Calculated properties

Q: What does r2SCAN give for CuBiF4 (R-3m, no. 166)?
A: The volume per atom is 14 A^3/atom.

Q: What does PBEsol give for cubic PbTiO3 (Pm-3m) (at 8 GPa)?
A: The volume per atom is 12 A^3/atom.
Experimentally, PbTiO3 (P4mm) at ambient pressure has a volume of 12.62 Å³/atom (298 K, diffraction).

Task: estimate the PBEsol result for HfZr2TiO8 (I-42m, no. 121).
Answer: volume per atom 11 A^3/atom

Q: What does SevenNet-0 (machine-learned potential) give for NaCa (P4/mmm, no. 123)?
A: The volume per atom is 40 A^3/atom.

Q: What does LDA give for L12 TaIr3 (Pm-3m)?
A: The volume per atom is 14 A^3/atom.
Measurements on TaIr3 (Pm-3m) find a volume of 14.70 Å³/atom (diffraction).

Q: What does PBEsol give for AuAg2Sn2 (Aea2, no. 41)?
A: The volume per atom is 21 A^3/atom.

Task: estimate the PET-OMat-S (machine-learned potential) result for BaPd2Bi2 (P4/mmm).
Answer: volume per atom 28 A^3/atom

Q: What does PBEsol give for AgCrTiS4 (P2/m, no. 10)?
A: The volume per atom is 18 A^3/atom.